{"compound": "Li2MgO8P2Pb", "space_group": "#147", "system": "[11-20] axis strained uniaxially by +1.6%", "method": "DFT (PBE)", "unit cell dimension a [angstrom]": 5.061, "cell length c [angstrom]": 7.035, "volumetric mass density [g/cm³]": 4.587, "avg. NN distance rNN [angstrom]": 1.743, "d_min(Mg–first shell) [angstrom]": 2.107, "largest Mg–ligand distance in the first coordination shell [angstrom]": 2.145}
{"compound": "Al8TmV4", "space_group": "#139", "method": "DFT (PBE)", "unit cell dimension a [angstrom]": 9.064, "cell length c [angstrom]": 5.233}
{"compound": "BMnO3Tl", "space_group": "#194", "method": "PBE+U", "unit cell dimension a [angstrom]": 5.465, "cell length c [angstrom]": 5.977}
{"compound": "Ba3ZrTi2O9", "space_group": "P4mm", "system": "at 15 GPa", "method": "DFT (PBEsol)", "unit cell dimension a [angstrom]": 3.960, "cell length c [angstrom]": 11.79, "volumetric mass density [g/cm³]": 6.674, "avg. NN distance rNN [angstrom]": 2.108, "d_min(O–first shell) [angstrom]": 1.897, "largest O–ligand distance in the first coordination shell [angstrom]": 2.079}
{"compound": "CePd2Si2", "space_group": "#139", "system": "under biaxial strain of -0.8% in the (001) plane", "method": "DFT (PBEsol)", "unit cell dimension a [angstrom]": 4.099, "cell length c [angstrom]": 10.07, "volumetric mass density [g/cm³]": 8.025, "avg. NN distance rNN [angstrom]": 2.541, "d_min(Si–first shell) [angstrom]": 2.335, "largest Si–ligand distance in the first coordination shell [angstrom]": 2.455, "observed": "unstrained CePd2Si2 (I4/mmm): a = 4.221, c = 9.896 Å (4.2 K, neutron powder diffraction)"}
{"compound": "ordered In1.5Al0.5O3", "space_group": "#146", "system": "under biaxial strain of +0.8% in the (0001) plane", "method": "DFT (PBE)", "unit cell dimension a [angstrom]": 5.435, "cell length c [angstrom]": 14.17, "volumetric mass density [g/cm³]": 6.426, "avg. NN distance rNN [angstrom]": 2.025, "d_min(O–first shell) [angstrom]": 1.943, "largest O–ligand distance in the first coordination shell [angstrom]": 2.317}
{"compound": "B2 MnNi", "space_group": "Pm-3m", "method": "DFT (PBE)", "remark": "not the ground state", "unit cell dimension a [angstrom]": 2.898, "volumetric mass density [g/cm³]": 7.754, "avg. NN distance rNN [angstrom]": 2.510, "observed": "a = 2.97 Å (β, cubic, powder, precipitate isolated from aged Fe-Ni-Mn martensite, X-ray diffraction)"}
{"compound": "AsMo", "space_group": "#109", "system": "under biaxial strain of +0.5% in the (001) plane", "method": "DFT (PBEsol)", "unit cell dimension a [angstrom]": 3.343, "cell length c [angstrom]": 11.44, "volumetric mass density [g/cm³]": 8.880, "avg. NN distance rNN [angstrom]": 2.542, "d_min(Mo–first shell) [angstrom]": 2.542, "largest Mo–ligand distance in the first coordination shell [angstrom]": 2.550}
{"compound": "HfSTe", "system": "2D slab", "method": "DFT (PBE)", "unit cell dimension a [angstrom]": 3.799, "avg. NN distance rNN [angstrom]": 2.665, "distance between the outermost atomic planes [angstrom]": 3.196, "d_min(Hf–first shell) [angstrom]": 2.545, "largest Hf–ligand distance in the first coordination shell [angstrom]": 2.545}
{"compound": "ordered Ge0.5Si2.5N4", "space_group": "#6", "system": "under biaxial strain of -3% in the (001) plane", "method": "DFT (PBE)", "unit cell dimension a [angstrom]": 7.486, "length of lattice vector b [angstrom]": 2.866, "cell length c [angstrom]": 7.815, "volumetric mass density [g/cm³]": 3.666, "avg. NN distance rNN [angstrom]": 1.730, "d_min(Si–first shell) [angstrom]": 1.711}
{"compound": "high tridymite (O2Si)", "system": "4 GPa", "method": "DFT (r2SCAN)", "unit cell dimension a [angstrom]": 5.194, "cell length c [angstrom]": 8.472, "volumetric mass density [g/cm³]": 2.016, "avg. NN distance rNN [angstrom]": 1.590, "d_min(O–first shell) [angstrom]": 1.590, "largest O–ligand distance in the first coordination shell [angstrom]": 1.590, "observed": "O2Si (high tridymite, P63/mmc) at ambient pressure: density = 2.2 g/cm³ (high-temperature form); O2Si (high-tridymite, hexagonal, P63/mmc) at ambient pressure: a = 5.03, c = 8.22 Å"}
{"compound": "SeTeW", "space_group": "#156", "system": "2 GPa", "method": "PBE+D3(BJ)", "unit cell dimension a [angstrom]": 3.340, "cell length c [angstrom]": 6.589, "volumetric mass density [g/cm³]": 10.19, "avg. NN distance rNN [angstrom]": 2.601}
{"compound": "MoN3W2", "space_group": "#38", "system": "under biaxial strain of +1% in the (001) plane", "method": "DFT (r2SCAN)", "unit cell dimension a [angstrom]": 2.907, "length of lattice vector b [angstrom]": 2.890, "cell length c [angstrom]": 14.78, "volumetric mass density [g/cm³]": 13.52, "avg. NN distance rNN [angstrom]": 2.188, "d_min(Mo–first shell) [angstrom]": 2.213}
{"compound": "NaGdGeO4", "space_group": "Pnma", "method": "PBE+U", "unit cell dimension a [angstrom]": 11.65, "length of lattice vector b [angstrom]": 6.606, "cell length c [angstrom]": 5.364, "observed": "a = 11.549, b = 6.533, c = 5.301 Å (polycrystal, 295 K, powder X-ray diffraction, on the paper's own axes)"}
{"compound": "AgIn2NaS4", "space_group": "#12", "system": "3 GPa", "method": "DFT (PBEsol)", "unit cell dimension a [angstrom]": 14.43, "length of lattice vector b [angstrom]": 3.709, "cell length c [angstrom]": 6.382, "volumetric mass density [g/cm³]": 5.266, "avg. NN distance rNN [angstrom]": 2.633, "d_min(Na–first shell) [angstrom]": 2.771}
{"compound": "AlGaInO6Sc", "space_group": "#8", "system": "2.5 GPa", "method": "DFT (PBE)", "unit cell dimension a [angstrom]": 12.80, "length of lattice vector b [angstrom]": 3.209, "cell length c [angstrom]": 6.025, "volumetric mass density [g/cm³]": 4.864, "avg. NN distance rNN [angstrom]": 1.904, "d_min(O–first shell) [angstrom]": 1.816}